Calculated properties

crystal; space group; system; method; remark; result; experiment
Ta3VC4; P21/m; -; LAK; doubtful: it includes the strain energy of another functional's geometry; formation enthalpy -0.59 eV atom⁻¹; -
ordered In0.25Ga0.25Al0.5Sb; Pmm2; -; HSE06@PBE; -; computed minimum direct band gap 1.219 eV; -
Nb4V2C3N3; P3m1; +3% biaxial strain in the (11-20) plane; PET-OMat-S (machine-learned potential); -; "energy relative to the unstrained structure 21.21 meV/atom; average in-plane stress (tensile positive) 9.715 GPa"; -
tetragonal SrSnO3; I4/mcm; -; r²SCAN; -; me* 0.29 m₀; -
NaBaZrBiO6; P4/nmm; -0.5% axial strain in the [110] direction; r²SCAN; -; me* 0.38 m₀; -
Ca3In; Fm-3m; (111) in-plane biaxial strain of -0.75%; GGA-PBE; -; V/N 32.4 Å3/atom; -
ZrPCl; P-4m2; at a pressure of 1 GPa; GGA-PBEsol; -; me* 0.20 m₀; -
fluorite-type cobalt disilicide; Fm-3m; (001) in-plane biaxial strain of -1%; RPBE; -; V/N 13.0 Å3/atom; unstrained CoSi2 (Fm-3m): volume 12.87 Å³/atom (diffraction)
ordered Sn0.75Si0.25C; P-43m; (001) in-plane biaxial strain of +1.5%; PET-OMAD-S (machine-learned potential); -; V/N 14.6 Å3/atom; -
Ge5Si3; P3m1; at 1 GPa; GGA-PBE; -; volumetric change -1.352 %; -
Cr5Te8; C2/m; -; LDA; -; "shortest Cr–neighbor distance in the first coordination shell 2.616 angstrom; distance from chromium to the furthest atom in its first coordination sphere 2.756 angstrom"; -
rutile tungsten dioxide; -; -; PET-MAD-S 1.6 (machine-learned potential); without LO-TO splitting; ω_max(Γ) 735 cm-1; -
Nb5O12; C2; (100) in-plane biaxial strain of +0.8%; GGA-PBE; doubtful: the average over energy may be far from the value at the Fermi level itself, and can even change the other way; electronic density of states near the Fermi level (within about 0.4 eV) 0.264 states/eV per atom; -
In2GaAlSb4; Pmm2; +2% biaxial strain in the (001) plane, other dimensions held; revTPSS; doubtful: the gap is so narrow that the bands may be crossed or inverted; computed minimum direct band gap 0.092 eV; -
ordered Hf0.5Zr0.5GeO4; P2; (100) in-plane biaxial strain of +1%; HSE06@PBE; -; computed minimum direct band gap 5.456 eV; -
Cs2AgVO4; Cmc21; -; PBE+U; -; V/N 22.0 Å3/atom; -